Simulation summary

compound  symmetry  case  theory  remark  result  measured
Na3Sr2VO6  Fddd  -  r2SCAN  -  largest on-site spin moment 0.000 μ_B  -
WMnO4  P2/c  opposite spins on successive (100) layers  PBE+U  -  largest on-site spin moment 4.641 μ_B; ΔE vs. FM start -8.53 meV per Mn atom  WMnO4 (P2/c): ordered moment = 4.6 μB (for Mn, at a low temperature, by neutron powder diffraction, on a polycrystal)
MnCdCl4  -  two-dimensional crystal  HSE06  -  largest on-site spin moment 4.557 μ_B  -
V2CrNaO7  P2/c  -  r2SCAN  -  largest on-site spin moment 2.830 μ_B  -
Al2FeLa3O9  P4/mmm  -2% (110) biaxial strain  PBEsol  doubtful  largest on-site spin moment 1.986 μ_B  -
KNa2Mn2O4  Cmcm  -  r2SCAN  -  largest on-site spin moment 3.520 μ_B  -
Ni2SrNaF7  Imma  -  r2SCAN  -  largest on-site spin moment 1.760 μ_B  -
rutile FeF2  -  in the unit cell of MnF2  PBEsol  -  largest on-site spin moment 3.507 μ_B  unstrained FeF2 (P42/mnm): ordered moment = 4 μB (for Fe, 23 K)
GdPd9Ga2  I41/amd  -  PBE+U  -  largest on-site spin moment 6.900 μ_B  -
Ni3Pd4  R-3m  opposite spins on successive (11-20) layers  r2SCAN  -  largest on-site spin moment 1.138 μ_B  -
NiCl2  -  two-dimensional crystal  HSEsol  -  largest on-site spin moment 1.598 μ_B  -
CrRbSi3O8  P-1  -  PBE+U  -  largest on-site spin moment 2.900 μ_B  -